Computed values

crystal	symmetry	system	functional	remark	result	experiment
hcp Y	-	ε_biax = +1.5% in the (11-20) plane, all other strains zero	GGA-PBEsol	-	DOS within ~0.2 eV of E_F 2.001 states/eV per atom; mean Fermi velocity ⟨v_F⟩ 2.527 10⁵ m/s; direction-averaged ω_p 3.956 eV; mean ρ_0 × λ over crystal directions 10.35 10⁻¹⁶ Ω m²; strain energy 4.458 meV atom⁻¹; mean in-plane normal stress in the tension-positive convention 1.499 GPa	-
zinc-blende BP	F-43m	-4.5% biaxial strain in the (111) plane, other dimensions held	PBE0	-	calculated electronic band gap 2.38 eV	unstrained BP (F-43m): band gap = 2.0 eV (300 K)
AlBN₂	Pm	+3.6% shear, axes [010] and [100]	HSE06@PBE	-	calculated electronic band gap 2.77 eV	-
V₂LuLaO₈	I-4m2	-	GGA-PBEsol	-	D_calc 5.454 g/cc; average nearest-neighbour interatomic distance 1.819 Å; length of lattice vector a 7.226 Å; length of lattice vector c 6.342 Å; mean nearest-neighbour (NN) distance of lutetium for a coordination number of 8 2.359 Å; mean nearest-neighbour (NN) distance of lanthanum for a coordination number of 8 2.449 Å	-
layered LiCoO2	R-3m	at 3 GPa	GGA-PBEsol	without LO-TO splitting	highest optical phonon frequency at Γ 595 cm-1	LiCoO2 (rhombohedral layered, R-3m) at ambient pressure: highest zone-centre phonon = 595 cm⁻¹ (Raman spectroscopy)
layered RhLiO₂	R-3m	biaxial ε_∥ = -3%, (0001) plane	GGA-PBEsol	-	elastic stiffness c33 184.9 GPa; elastic stiffness c44 41.42 GPa; strain energy 16.66 meV atom⁻¹; mean in-plane normal stress in the tension-positive convention -9.482 GPa; VRH Poisson's ratio 0.339; v_L (polycrystal) 5.821 km s⁻¹	-
CuAu I	-	-	GGA-PBE	-	DOS within ~0.2 eV of E_F 0.307 states/eV per atom	-
half-Heusler MgPtSb	F-43m	-	GGA-PBEsol	-	bulk modulus 103 GPa	-
ScGa3N4	Cm	-	GGA-PBEsol	-	mean nearest-neighbour (NN) distance of gallium for a coordination number of 4 1.967 Å; mean nearest-neighbour (NN) distance of scandium for a coordination number of 4 2.051 Å	-
Ru₂AgNi	I4/mmm	-	PET-OMat-S (machine-learned potential)	-	G_VRH 60.04 GPa; VRH Young's modulus 164.2 GPa; elastic stiffness c11 278.8 GPa; elastic stiffness c12 187.4 GPa; elastic stiffness c13 170.6 GPa; elastic stiffness c33 248.9 GPa	-
WTaC	P3m1	-	PET-MAD-S 1.6 (machine-learned potential)	-	G_VRH 129.0 GPa; VRH Young's modulus 337.2 GPa; elastic stiffness c11 473.5 GPa; elastic stiffness c12 185.1 GPa; elastic stiffness c13 203.8 GPa; elastic stiffness c33 493.2 GPa	-
defect chalcopyrite Ga₂CdSe₄	I-4	-	PBEsol+D3	-	directional harmonic mean hole mass ⟨1/m_h*⟩⁻¹ 0.286 m₀	-
MgZnO2	R-3m	+3% biaxial strain in the (0001) plane	PBE+D3(BJ)	-	V/N 10.0 Å^3/atom	-
ordered Sn₀.₂₅Si₀.₇₅	P-4m2	biaxial ε_∥ = +0.75%, (001) plane	GGA-PBEsol	-	bulk modulus 73 GPa	-
vacancy-ordered double perovskite SnCs₂Cl₆	-	biaxial ε_∥ = +0.5%, (001) plane	GGA-PBEsol	-	V/N 30.9 Å^3/atom	unstrained SnCs2Cl6 (Fm-3m): volume = 30.97 Å³/atom (diffraction)
hexagonal ReB2	P63/mmc	+1% uniaxial strain along [0001]	GGA-PBEsol	-	electron-phonon resistivity at 300 K 6.0 μΩ·cm	-
2H-GeC	-	pressurized to 4.5 GPa	GGA-PBEsol	-	length of lattice vector a 3.204 Å; length of lattice vector c 5.272 Å; D_calc 5.996 g/cc; average nearest-neighbour interatomic distance 1.965 Å; shortest C nearest-neighbour distance 1.965 Å; distance from carbon to the furthest atom in its first coordination sphere 1.975 Å	-
layered NbLiO₂	-	-	LDA	-	V/N 9.1 Å^3/atom	volume = 9.66 Å³/atom (diffraction)
rocksalt NaBr	-	[001] axis strained uniaxially by +2%	GW (G0W0 from LDA)	-	calculated electronic band gap 6.50 eV	unstrained NaBr (NaCl structure, Fm-3m): band gap = 7.5 eV
InBP₂	P-4m2	-	LDA	doubtful	DOS within ~0.2 eV of E_F 0.027 states/eV per atom	-
CuAu-ordered Ga₀.₅Al₀.₅As	-	[001] axis strained uniaxially by +0.8%	r²SCAN	-	directional harmonic mean hole mass ⟨1/m_h*⟩⁻¹ 0.190 m₀; strain energy 0.326 meV atom⁻¹; σ (uniaxial, tension positive) 0.649 GPa	-
Rh₃Ag	Pm-3m	-	LDA	-	enthalpy of formation 0.29 eV per atom	-
Hf2TiZrN4	I-4m2	-	r²SCAN	-	basal-plane resistivity due to electron-phonon scattering at 300 K 23.00 μΩ·cm; phonon-induced electrical resistivity in the c direction at 300 K 32.35 μΩ·cm; EPC constant λ 1.024; 300 K electron mean free path 3.091 nm	-
wurtzite Si₀.₅Ge₀.₅	-	ε_biax = -2.4% in the (0001) plane, all other strains zero	LDA+SOC	-	calculated direct gap E_g,dir 0.677 eV	-